Calculations on a neutral Li-on-Al antisite (site 2 of 2) in Pd3Li3Al2 (Pmm2) (32-atom cell) with DFT-r2SCAN yield an average DOS within approximately ±0.4 eV of the Fermi level of 0.367 states/eV per atom. With DFT-PBE, we obtain for t-HfO2 an average volume per atom of 11.2 Å³/atom. Measurements on HfO2 (P21/c) find a volume of 11.53 Å³/atom (diffraction). With DFT-PBEsol, we obtain for the (10-10) Cu2InAlO4 surface (P-3m1) (5.3 Å film) a surface energy per unit area of 0.67 J/m2. With PW91, we obtain for Sr2TiSnO6 (Fm-3m) (remark: doubtful: the cell and its end members may not have kept one structure) an E_mix (ref. SrTiO3 and SrSnO3, both Pm-3m) of -2.337 meV/atom.